DFT results

wurtzite cadmium telluride by AM05 (remark: without LO-TO splitting) -> highest-frequency Γ mode without LO–TO splitting 141 cm-1 [experimental value: CdTe (F-43m): highest zone-centre phonon = 141 cm⁻¹ (Raman scattering)]
Nowotny–Juza lithium zinc phosphide by rSCAN (remark: without LO-TO splitting) -> highest-frequency Γ mode without LO–TO splitting 379 cm-1 [experimental value: highest zone-centre phonon = 363 cm⁻¹ (Raman scattering)]
ruthenium nickel silicide (RuNiSi<sub>2</sub>) [P4/mmm, #123], at 6 GPa by PBE (remark: without LO-TO splitting) -> highest-frequency Γ mode without LO–TO splitting 452 cm-1
GaB<sub>3</sub>N<sub>3</sub>P [Pmm2, #25] by PBE+D3(BJ) (remark: without LO-TO splitting) -> highest-frequency Γ mode without LO–TO splitting 1299 cm-1
scandium indium gallium selenide (ScInGa<sub>2</sub>Se<sub>6</sub>) [P-3m1, #164] by SevenNet-l3i5 (machine-learned potential) (remark: without LO-TO splitting) -> highest-frequency Γ mode without LO–TO splitting 209 cm-1
SiC7 [P-43m] by PBEsol (remark: without LO-TO splitting) -> highest-frequency Γ mode without LO–TO splitting 1221 cm-1
Li2CdPb [Fm-3m] by r2SCAN (remark: without LO-TO splitting) -> highest-frequency Γ mode without LO–TO splitting 284 cm-1
zincblende gallium(III) arsenide [F-43m, #216], +1% biaxial strain in the (110) plane by PBE+D3 (remark: without LO-TO splitting) -> highest-frequency Γ mode without LO–TO splitting 258 cm-1 [experimental value: unstrained GaAs (F-43m): highest zone-centre phonon = 269 cm⁻¹ (far-infrared ellipsometry)]
hafnium zirconium nitride (Hf<sub>2</sub>ZrN<sub>2</sub>) [R3m, #160] by SevenNet-0 (machine-learned potential) (remark: without LO-TO splitting) -> highest-frequency Γ mode without LO–TO splitting 557 cm-1
Si3C [R3m], -1% uniaxial strain along [0001] by PBEsol (remark: doubtful: the k-mesh, or the interpolation on it, may be too coarse; without LO-TO splitting) -> highest-frequency Γ mode without LO–TO splitting 716 cm-1
ScBN<sub>2</sub> [R-3m, #166] by PBE (remark: without LO-TO splitting) -> highest-frequency Γ mode without LO–TO splitting 724 cm-1
scandium aluminum nitride (ScAlN<sub>2</sub>) [P3m1, #156], +2.4% uniaxial strain along [11-20] by PBE (remark: without LO-TO splitting) -> highest-frequency Γ mode without LO–TO splitting 648 cm-1
BaAlSiH [P3m1, #156], -2.4% biaxial strain in the (0001) plane by PET-MAD-S 1.6 (machine-learned potential) (remark: without LO-TO splitting) -> highest-frequency Γ mode without LO–TO splitting 1299 cm-1
rocksalt lead(II) selenide [Fm-3m, #225] by r2SCAN (remark: without LO-TO splitting) -> highest-frequency Γ mode without LO–TO splitting 32 cm-1 [experimental value: zone-centre TO phonon = 5.4 meV (far-infrared reflection)]
BaAgBi [P63/mmc], at 0.5 GPa by PET-OMat-S (machine-learned potential) (remark: without LO-TO splitting) -> highest-frequency Γ mode without LO–TO splitting 117 cm-1
SnSi3 [Fmm2], +1.5% biaxial strain in the (010) plane, other dimensions held by GFN1-xTB (tight binding) (remark: without LO-TO splitting) -> highest-frequency Γ mode without LO–TO splitting 444 cm-1
vanadium tantalum niobium carbide (VTa<sub>2</sub>NbC<sub>4</sub>) [Pmm2, #25] by PET-OMAD-S (machine-learned potential) (remark: without LO-TO splitting) -> highest-frequency Γ mode without LO–TO splitting 714 cm-1
intermetallic MoSn<sub>2</sub> [P6<sub>2</sub>22, #180], +0.8% biaxial strain in the (0001) plane by PBEsol (remark: without LO-TO splitting) -> highest-frequency Γ mode without LO–TO splitting 211 cm-1
ScBiAl2O6 [P-3m1] by PBEsol (remark: without LO-TO splitting) -> highest-frequency Γ mode without LO–TO splitting 799 cm-1
hexagonal Rb3Sb [P63/mmc] by PBEsol (remark: without LO-TO splitting) -> highest-frequency Γ mode without LO–TO splitting 93 cm-1
Al<sub>2</sub>TeS [R-3m, #166] by PET-OMat-S (machine-learned potential) (remark: without LO-TO splitting) -> highest-frequency Γ mode without LO–TO splitting 265 cm-1
LiSi<sub>2</sub>C<sub>4</sub> [Amm2, #38] by PET-OMAD-S (machine-learned potential) (remark: without LO-TO splitting) -> highest-frequency Γ mode without LO–TO splitting 1308 cm-1
lithium strontium gallium phosphide (LiSrGaP<sub>2</sub>) [I-4m2, #119], -1% uniaxial strain along [110] by SevenNet-l3i5 (machine-learned potential) (remark: without LO-TO splitting) -> highest-frequency Γ mode without LO–TO splitting 420 cm-1
ZrC [Fm-3m], on the lattice of TaC by MACE-MPA-0 (machine-learned potential) (remark: without LO-TO splitting) -> highest-frequency Γ mode without LO–TO splitting 492 cm-1
SrBaF4 [P4/mmm] by PET-MAD-S 1.6 (machine-learned potential) (remark: without LO-TO splitting) -> highest-frequency Γ mode without LO–TO splitting 339 cm-1
La<sub>4</sub>Se<sub>3</sub>S [Pm-3m, #221] by r2SCAN (remark: without LO-TO splitting) -> highest-frequency Γ mode without LO–TO splitting 211 cm-1
scandium aluminate (ScAlO<sub>3</sub>) [C2/m, #12], +1.6% biaxial strain in the (001) plane by PBEsol (remark: without LO-TO splitting) -> highest-frequency Γ mode without LO–TO splitting 766 cm-1
tungsten phosphide (WP) [P-6m2, #187] by PBEsol (remark: without LO-TO splitting) -> highest-frequency Γ mode without LO–TO splitting 406 cm-1
hcp palladium by PBEsol (remark: without LO-TO splitting) -> highest-frequency Γ mode without LO–TO splitting 224 cm-1
Cs<sub>3</sub>La<sub>3</sub>Si<sub>2</sub>Br<sub>4</sub> [Cc, #9] by PET-OMat-S+D3(BJ) (machine-learned potential) (remark: without LO-TO splitting) -> highest-frequency Γ mode without LO–TO splitting 296 cm-1
titanium vanadium molybdenum nitride (TiVMoN<sub>3</sub>) [P3m1, #156] by PET-OMat-S (machine-learned potential) (remark: without LO-TO splitting) -> highest-frequency Γ mode without LO–TO splitting 581 cm-1
Mg<sub>3</sub>SbBi [P3m1, #156], -1.6% biaxial strain in the (0001) plane by r2SCAN (remark: without LO-TO splitting) -> highest-frequency Γ mode without LO–TO splitting 251 cm-1